{"compound": "rhombohedral PtFe", "space_group": "R-3m, rhombohedral", "method": "rMS-RPBEl", "energy of formation [eV per atom]": -0.19, "experimental value": "PtFe (P4/mmm): formation enthalpy = -45.9 kJ/mol, or -0.238 eV per atom (give or take 0.02)"}
{"compound": "tetragonal NiCs2BrCl5", "space_group": "I4mm, tetragonal", "system": "(001) biaxial strain, ε = -1.2%", "method": "DFT-PBEsol", "energy relative to the unstrained cell [meV/atom]": 0.694, "mean in-plane stress, positive in tension [GPa]": -0.258}
{"compound": "trigonal VHfS3Te", "space_group": "P3m1, trigonal", "system": "(0001) biaxial strain, ε = -3%", "method": "r2SCAN+rVV10", "density of states within about 0.2 eV of the Fermi level [states/eV per atom]": 0.365, "spin polarisation near the Fermi level [%]": 65.25, "largest spin moment on one atom [μB]": 1.554, "energy relative to the unstrained cell [meV/atom]": 18.12, "mean in-plane stress, positive in tension [GPa]": -4.555}
{"compound": "orthorhombic GaCo3", "space_group": "Cmcm, orthorhombic", "system": "ferromagnetic", "method": "DFT-PBEsol", "net moment [μB per atom]": 0.84}
{"compound": "NbMoCo6", "space_group": "P-6m2", "method": "MACE-MPA-0 (machine-learned potential)", "elastic constant C44 [GPa]": 88.39, "Poisson's ratio (Hill average)": 0.301, "longitudinal speed of sound in a polycrystal [km/s]": 6.298, "transverse speed of sound in a polycrystal [km/s]": 3.363, "elastic Debye temperature [K]": 490.2}
{"compound": "Ir8Te5S7", "space_group": "P1", "method": "DFT-r2SCAN", "median energy of the optical transitions [eV]": 2.423}
{"compound": "orthorhombic YAgS2", "space_group": "Amm2, orthorhombic", "method": "DFT-PBEsol", "energy of formation [eV per atom]": -1.32}
{"compound": "Co2C", "space_group": "Pnnm", "system": "-2.25% uniaxial strain along [100]", "method": "DFT-PBEsol", "energy relative to the unstrained cell [meV/atom]": 3.076, "uniaxial stress, positive in tension [GPa]": -4.904}
{"compound": "Mn3B4", "space_group": "Immm", "system": "-0.8% biaxial strain in the (100) plane", "method": "DFT-PBEsol", "volume [Å³ per atom]": 7.7, "experimental value": "unstrained Mn3B4 (Immm): volume = 8.24 Å³/atom (diffraction)"}
{"compound": "orthorhombic TiSe5", "space_group": "Cmcm, orthorhombic", "method": "r2SCAN+D3(BJ)", "longest distance from Se to its first shell of neighbours [Å]": 2.932}
{"compound": "La2MnFe3As4", "space_group": "P-4m2", "method": "DFT-PBEsol", "remark": "not the ground state", "density of states within about 0.2 eV of the Fermi level [states/eV per atom]": 0.973, "spin polarisation near the Fermi level [%]": 9.64, "largest spin moment on one atom [μB]": 2.858}
{"compound": "monoclinic In2Co2Pd3", "space_group": "C2/m, monoclinic", "system": "(100) biaxial strain, ε = +1.5%", "method": "PET-OMat-S (machine-learned potential)", "energy relative to the unstrained cell [meV/atom]": 2.165, "mean in-plane stress, positive in tension [GPa]": 1.440}
{"compound": "hexagonal CrWZrC", "space_group": "P-6m2, hexagonal", "method": "MS0", "density of states within about 0.2 eV of the Fermi level [states/eV per atom]": 0.981}
{"compound": "Y2ScGaN4", "space_group": "C2/m", "method": "LAK", "remark": "doubtful: it includes the strain energy of another functional's geometry", "energy of formation [eV per atom]": -1.39}
{"compound": "C15 Ni2Hf", "space_group": "Fd-3m, cubic", "method": "DFT-PBEsol", "calculated band gap [eV]": 0.00}
{"compound": "trigonal CoZnCsH6", "space_group": "P312, trigonal", "method": "DFT-PBEsol", "density [g/cm³]": 4.120, "mean distance to the nearest neighbour [Å]": 1.703, "lattice constant a [Å]": 4.419, "lattice constant c [Å]": 6.275, "mean distance from the Cs site to its 6 nearest neighbours [Å]": 2.744}
{"compound": "hexagonal GeSb4Te7", "space_group": "P-3m1", "system": "+3% shear strain between [0001] and [1-100]", "method": "SCAN0", "remark": "doubtful", "calculated smallest direct gap [eV]": 1.098}
{"compound": "TiCr2Ag9", "space_group": "P4/mmm", "method": "DFT-PBEsol", "energy of formation [eV per atom]": 0.27}
{"compound": "orthorhombic NbTi5", "space_group": "Amm2, orthorhombic", "system": "[001] axis strained uniaxially by -2%", "method": "BLYP", "density of states within about 0.2 eV of the Fermi level [states/eV per atom]": 1.388}
{"compound": "hexagonal PbHgLa", "space_group": "P6_3mc, hexagonal", "system": "cell parameters taken from EuHgPb", "method": "OFR2", "density of states within about 0.2 eV of the Fermi level [states/eV per atom]": 0.911}
{"compound": "chalcopyrite GaCuTe2", "system": "[100] axis strained uniaxially by +3%", "method": "DFT (LDA)", "volume [Å³ per atom]": 26.1}
{"compound": "hexagonal Al2Cr4SiC", "space_group": "P-6m2, hexagonal", "system": "under 6 GPa", "method": "DFT-r2SCAN", "remark": "doubtful", "volume [Å³ per atom]": 11.8}
{"compound": "orthorhombic CuFe2Ca2", "space_group": "Immm, orthorhombic", "method": "DFT-HSE06", "remark": "not the ground state; doubtful: it relaxed to a cell whose proportions differ from the given one's by over 8%", "volume [Å³ per atom]": 22.8}
{"compound": "rhombohedral Bi2CaLi4", "space_group": "R-3m, rhombohedral", "method": "DFT-PBEsol", "hole mass (harmonic mean over directions) [m_e]": 0.165}
{"compound": "monoclinic ZrHfMg2N4", "space_group": "P2/m, monoclinic", "system": "(001) biaxial strain, ε = -1%", "method": "DFT-HSE06", "lattice constant a [Å]": 5.381, "lattice constant b [Å]": 3.161, "lattice constant c [Å]": 5.539, "density [g/cm³]": 7.003, "mean distance to the nearest neighbour [Å]": 2.211, "shortest distance from Zr to its first shell of neighbours [Å]": 2.198}
{"compound": "chalcopyrite CuAlSe2", "space_group": "I-42d", "system": "+1.5% biaxial strain in the (100) plane", "method": "DFT-r2SCAN", "volume [Å³ per atom]": 21.8, "experimental value": "unstrained CuAlSe2 (I-42d): volume = 21.54 Å³/atom (diffraction)"}
{"compound": "tetradymite-type Sb2SeTe2", "method": "DFT (LDA)", "shear modulus (Hill average) [GPa]": 25.81, "Young's modulus (Hill average) [GPa]": 64.14, "elastic constant C11 [GPa]": 91.26, "elastic constant C12 [GPa]": 23.28, "elastic constant C13 [GPa]": 27.46, "elastic constant C33 [GPa]": 48.95}
{"compound": "monoclinic Al3Pd4La", "space_group": "C2/m, monoclinic", "system": "(0001) biaxial strain, ε = +2%", "method": "DFT-r2SCAN", "density of states within about 0.2 eV of the Fermi level [states/eV per atom]": 0.462, "energy relative to the unstrained cell [meV/atom]": 9.170, "mean in-plane stress, positive in tension [GPa]": 4.201}
{"compound": "trigonal Hf3S2Se2Te2", "space_group": "P3m1, trigonal", "system": "+1.8% [1-100]/[0001] shear strain", "method": "r2SCAN+D3(BJ)", "mean distance to the nearest neighbour [Å]": 2.652, "shortest distance from Hf to its first shell of neighbours [Å]": 2.529, "longest distance from Hf to its first shell of neighbours [Å]": 2.866}
{"compound": "monoclinic In2TlKCl4", "space_group": "P2/m, monoclinic", "method": "DFT-PBEsol", "energy of formation [eV per atom]": -1.11}
{"compound": "NpNi2Ge2", "space_group": "P4/mmm", "system": "+1.5% uniaxial strain along [001], other dimensions held", "method": "DFT (LDA)", "net moment [μB per atom]": 0.01}
{"compound": "orthorhombic Ga3B5N6As2", "space_group": "Pmm2, orthorhombic", "method": "MS-B86bl", "density of states within about 0.4 eV of the Fermi level [states/eV per atom]": 0.213}